Computed values

compound & symmetry & system & experimental value & method & result \\
\hline
zirconium thallium carbide MAX phase & - & +1.5% biaxial strain in the (11-20) plane & - & GGA-PBEsol & strain normal to the (11-20) plane -0.707 % \\
Ga2AlPAs2 & P3m1 & -1.2% uniaxial strain along [0001] & - & PW91 & volume 22.5 Å³/atom \\
YSeH & P-6m2 & +2.4% uniaxial strain along [11-20] & - & PET-OMAD-S+D3(BJ) (machine-learned potential) & volume 15.6 Å³/atom \\
V2Se3Te & - & sheet, +1.2% biaxial strain in its plane & - & GGA-PBE & mean distance to the nearest neighbour 2.547 Å; height between the outermost atoms 3.421 Å; shortest distance from Te to its first shell of neighbours 2.731 Å; longest distance from Te to its first shell of neighbours 2.731 Å \\
SiO2 & P6222 & - & SiO2 (quartz, P3121): band gap 9.0 eV (approximate) & TPSS & theoretical band gap 5.94 eV \\
Cu$_{2}$Cd$_{2}$N & P4/mmm, No. 123 & at 3 GPa & - & GGA-PBE & volume 15.5 Å³/atom \\
NbMoSe$_{3}$Te & P3m1, No. 156 & - & - & PBE+D3(BJ) & density of states within about 0.2 eV of the Fermi level 0.682 states/eV per atom \\
D022 VAl3 & I4/mmm & - & formation enthalpy -111 kJ/mol, or -0.288 eV per atom (at 298 K, by calorimetry) & GGA-PBEsol & formation energy -0.29 eV/atom \\
TiPtS$_{2}$Se$_{2}$ & P2/m, No. 10 & - & - & r2SCAN+D3(BJ)-ATM & hole mass (harmonic mean over directions) 0.474 m_e \\
WMo$_{3}$S$_{4}$Te$_{4}$ & Pm, No. 6 & - & - & HSE06@PBE & theoretical smallest direct gap 1.532 eV \\
titania & Fd-3m, No. 227 & - & TiO2 (P42/mnm): volume 10.39 Å³/atom (300 K, diffraction) & GGA-PBEsol & volume 24.3 Å³/atom \\
B2 AuZn & - & - & - & GGA-PBE & density of states within about 0.2 eV of the Fermi level 0.237 states/eV per atom; mean Fermi velocity 14.88 10⁵ m/s \\
RuTaO$_{4}$ & Cmmm, No. 65 & at 15 GPa & - & PET-OMat-S (machine-learned potential) & volume 10.8 Å³/atom \\
Pb$_{3}$SeTe$_{2}$ & P-3m1, No. 164 & at 1 GPa & - & GGA-PBE & change in volume -2.281 % \\
In2AlP2As & P3m1 & -3% biaxial strain in the (0001) plane & - & HSE06@PBE & theoretical band gap 1.59 eV \\
Na$_{2}$AgAl$_{3}$O$_{6}$ & C2/c, No. 15 & - & - & AM05 & mean electron effective mass 0.41 m_e \\